Calculated properties

1. GeSiN2O(010) (Cc), 8.5 Å film: PBEsol VBM depth below vacuum 6.61 eV
2. TiO2(B) (C2/m), (001)-oriented surface, 12.5 Å film: PBEsol VBM depth below vacuum 6.97 eV [experiment: TiO2 (P42/mnm): ionisation energy = 7.57 eV (single crystal, (001) face, UPS work function plus XPS valence-band edge)]
3. baddeleyite-type HfO2(010), 10.3 Å film: PBEsol VBM depth below vacuum 3.63 eV
4. ordered Sn0.5Ge0.5S0.5Te0.5(11-20) (R3m), 6.2 Å film: PBE VBM depth below vacuum 4.42 eV
5. GaTe, sheet: HSE06 VBM depth below vacuum 5.65 eV
6. alpha-Ga2O3(0001), 9.0 Å film: PBE+D3(BJ) VBM depth below vacuum 7.00 eV
7. SnPbSSe, sheet: HSE06 VBM depth below vacuum 4.50 eV
8. SrCdGeTe4, (100) film, about 13 Å thick (on the ordered crystal's own axes): HSE06@PBE VBM depth below vacuum 5.77 eV
9. PbMgSe2(11-20) (R-3m), 4.1 Å film: r2SCAN VBM depth below vacuum 5.49 eV
10. Al5GaSb6(010) (Cm), 13.2 Å film: r2SCAN VBM depth below vacuum 5.00 eV
11. HfTiO4 (P21), (100) surface, 9.9 Å film: PBE VBM depth below vacuum 7.29 eV
12. Cd2SnO4 (Pbam), (010) surface, 14.9 Å film: PBE+D3 VBM depth below vacuum 5.90 eV
13. AgAlS2(11-20) (P3m1), 8.7 Å film: PBEsol VBM depth below vacuum 5.83 eV
14. ordered MoTe1.25Se0.75, sheet: PBE (remark: doubtful) VBM depth below vacuum 5.05 eV
15. 3R-MoS2 (R3m), sheet, 2 layers: PBE (remark: doubtful) VBM depth below vacuum 5.35 eV [experiment: MoS2 (2H monolayer, P63/mmc): ionisation energy = 6.02 eV (monolayer, UPS)]
16. Mg3Br4Cl2, sheet: PBEsol VBM depth below vacuum 7.54 eV
17. BAs, sheet: HSEsol (remark: doubtful: differences from other cells or methods may come from unequal k-meshes, smearings or other settings) VBM depth below vacuum 5.26 eV
18. GeSSe (P2/m), sheet, 1 layer: r2SCAN VBM depth below vacuum 5.95 eV
19. rhombohedral LaAlO3(11-20), 5.4 Å film: PBE+D3 VBM depth below vacuum 5.82 eV
20. InGa2As3(010) (Cmc21), 10.6 Å film: PBEsol VBM depth below vacuum 4.89 eV
21. alpha-Al2O3(0001), 6.5 Å film: HSE06@PBE VBM depth below vacuum 8.41 eV
22. Ge2SbAuTe5 (P3m1), (11-20) surface, 4.3 Å film: PBEsol VBM depth below vacuum 4.34 eV
23. Zn3SO2 (Cmc21), (110) surface, 10.2 Å film: PBEsol VBM depth below vacuum 6.42 eV
24. rutile SnO2 (P42/mnm), (001) surface, 6.4 Å film: PBEsol VBM depth below vacuum 6.95 eV [experiment: SnO2 (rutile, P42/mnm): ionisation energy = 8.5 eV]
25. ordered GeS0.5Se0.5 (P21/m), sheet, 1 layer: rev-vdW-DF2 VBM depth below vacuum 4.80 eV [experiment: GeS0.5Se0.5 (alloy, Pnma): ionisation energy = 5.6 eV (XPS)]
26. SnSi2(010) (Imm2), 18.4 Å film, hydrogen-capped: PBEsol VBM depth below vacuum 4.38 eV
27. chalcopyrite MgSiN2(110) (I-42d), 9.8 Å film: PBE VBM depth below vacuum 5.30 eV
28. tetragonal BaO2(001), 3.5 Å film: PBE VBM depth below vacuum 4.22 eV
29. ordered Sn0.5Ge0.5S2, neutral S vacancy (VS) in a sheet, 24-atom cell: PBE (remark: doubtful) VBM depth below vacuum 5.83 eV
30. LuTaO4(001) (P2/c), 5.2 Å film: PBE VBM depth below vacuum 6.73 eV
31. costibite CoSbS(100), 3.6 Å film: PBEsol VBM depth below vacuum 4.82 eV
32. PtS2, sheet: LAK VBM depth below vacuum 6.75 eV